## YRuSi (P4/nmm)
PBEsol results
density of electronic states g(E) within roughly 0.2 eV on either side of the Fermi level: 0.674 states/eV per atom
VRH shear modulus G: 62.62 GPa
isotropic Young's modulus in the Voigt–Reuss–Hill (VRH) scheme: 158.6 GPa
elastic stiffness coefficient c11: 220.2 GPa
elastic stiffness coefficient c12: 76.92 GPa
elastic stiffness coefficient c13: 72.22 GPa

## SrCdCu4O6 (Pmm2, No. 25), +1.2% biaxial strain parallel to (001)
HSE06 results
calculated band gap: 0.0 eV

## chalcostibite CuSbS2 (Pnma, No. 62), at 2 gigapascals
BEEF-vdW results
volume per atom: 21 Å³ per atom
experiment: CuSbS2 (Pnma) at ambient pressure: volume = 20.70 Å³/atom (diffraction)

## MoNi (P4/mmm)
PET-OMat-S (machine-learned potential) results
lowest zone-center optical phonon frequency (negative if imaginary): 176.2 cm-1

## CdZn2SeTe2 (P2, No. 3), +1.2% uniaxial strain parallel to [010]
HSE06 results
longest Te–neighbour distance in the first coordination sphere: 2.851 Å
average transverse strain: -0.404 %

## LaCoNiAs2 (I-4m2, No. 119), -3% uniaxial strain parallel to [001]
rMS-RPBEl results
remark: doubtful: it relaxed to a cell whose proportions differ from the given one's by over 8%
density of electronic states g(E) within roughly 0.2 eV on either side of the Fermi level: 0.558 states/eV per atom
spin polarization ratio near the Fermi energy: -20.18 %
maximum site-projected spin moment: 1.297 μB
strain energy per atom: 2.489 meV per atom
uniaxial tensile stress (negative in compression): -1.482 GPa

## Ir2TiAl4 (R-3m, No. 166)
PBEsol results
density of electronic states g(E) within roughly 0.2 eV on either side of the Fermi level: 0.344 states/eV per atom
VRH shear modulus G: 65.23 GPa
isotropic Young's modulus in the Voigt–Reuss–Hill (VRH) scheme: 173.7 GPa
elastic stiffness coefficient c11: 286.3 GPa
elastic stiffness coefficient c12: 164.3 GPa
elastic stiffness coefficient c13: 86.49 GPa

## Sn6SiC (P3m1, No. 156), -0.75% biaxial strain parallel to (0001)
PBEsol results
remark: without LO-TO splitting
highest-frequency Γ mode without LO–TO splitting: 523 cm-1

## ordered Cd0.25Hg0.75Te (Pmm2, No. 25)
PET-OMat-S (machine-learned potential) results
volume per atom: 37 Å³ per atom

## HgCdSe2 (Pmc21)
HSE06 results
calculated smallest direct gap: 0.702 eV

## MgZn2S3 (I-4m2, No. 119), sheared by +2.25% between the [001] and [110] axes
evGW0@r²SCAN results
calculated band gap: 4.1 eV

## Zr2AlIn (I4/mmm), on the lattice of Zr2ZnIn
PBEsol results
calculated band gap: 0.0 eV

## Cu2SiO3 (Cmc21, No. 36), +1.6% biaxial strain parallel to (100)
rVV10 results
calculated band gap: 1.1 eV

## CoPdCu2In (P3m1, No. 156), lattice parameters set to CoPdAu2In values
r2SCAN results
net magnetic moment μ: 0.4 μB per atom

## CdSiF6 (R-3, No. 148), -1% biaxial strain parallel to (10-10)
LDA results
strain energy per atom: 0.572 meV per atom
mean in-plane stress (negative in compression): -0.882 GPa

## Mg2Cu3In (Cmmm, No. 65)
BEEF-vdW results
density of electronic states g(E) within roughly 0.2 eV on either side of the Fermi level: 0.242 states/eV per atom

## Na2Cu2SSe (Amm2, No. 38)
r2SCAN results
remark: without LO-TO splitting
highest-frequency Γ mode without LO–TO splitting: 421 cm-1

## Cd2PbSe2S2 (Fmm2, No. 42)
PET-OMAD-S (machine-learned potential) results
lowest zone-center optical phonon frequency (negative if imaginary): 52.02 cm-1

## MgScPtAu (F-43m, No. 216)
PBEsol results
volume per atom: 17 Å³ per atom

## L12 TaCo3 (Pm-3m), +2.4% biaxial strain in the (111) plane, other dimensions held
HSE06 results
lowest zone-center optical phonon frequency (negative if imaginary): 158.5 cm-1

## HfSnTe4 (C2/m)
rev-vdW-DF2 results
lowest zone-center optical phonon frequency (negative if imaginary): 36.77 cm-1

## Hf2Pt2Se7Te (P3m1, No. 156), at 2 gigapascals
HISS+SOC results
remark: doubtful: so small a gap may close between the k-points
calculated band gap: 0.0 eV

## ZrTiMo2Si4 (Pm, No. 6)
PET-MAD-S 1.6 (machine-learned potential) results
remark: doubtful: it relaxed to a cell whose proportions differ from the given one's by over 8%; without LO-TO splitting
highest-frequency Γ mode without LO–TO splitting: 452 cm-1

## Ta2TiSi3C6 (P3m1, No. 156)
TM results
density of electronic states g(E) within roughly 0.4 eV on either side of the Fermi level: 0.306 states/eV per atom

## C49-TiSi2, +2% biaxial strain parallel to (100)
HSE06 results
lowest zone-center optical phonon frequency (negative if imaginary): 196.8 cm-1

## LiAuF4 (I4/mcm)
PBEsol results
lowest zone-center optical phonon frequency (negative if imaginary): -101.6 cm-1
mean electronic dielectric constant ε_∞: 2.854
directionally averaged long-wavelength refractive index: 1.690

## ZnCd2Se3 (P3m1)
r2SCAN results
volume per atom: 27 Å³ per atom

## Ba2SrCaC4O12 (Pm, No. 6)
r2SCAN results
remark: doubtful
electron effective mass: 0.99 m_0

## L12 TaRh3, sheared by +4.5% between the [110] and [001] axes
PBEsol results
lowest zone-center optical phonon frequency (negative if imaginary): 111.8 cm-1

## Au2HgSiS3Se (Cm, No. 8)
PBEsol results
remark: doubtful: it relaxed to a cell whose proportions differ from the given one's by over 8%
harmonic mean of the directional hole effective masses: 0.350 m_0
VRH shear modulus G: 9.31 GPa
isotropic Young's modulus in the Voigt–Reuss–Hill (VRH) scheme: 25.55 GPa
Hill-averaged Poisson ratio: 0.372
longitudinal sound speed in the polycrystalline material: 2.470 km s⁻¹

## CaV2O6 (C2/m), +1% uniaxial strain along [001], other dimensions held
PBEsol results
remark: doubtful: a control may not isolate what it is meant to, or may not be quite as described
lowest zone-center optical phonon frequency (negative if imaginary): 91.49 cm-1
mean electronic dielectric constant ε_∞: 3.850

## KTlS3 (Cmc21, No. 36), sheared by +3.38% between the [001] and [010] axes
r²SCAN+D4+SOC results
strain energy per atom: 0.855 meV per atom
shear stress: 0.307 GPa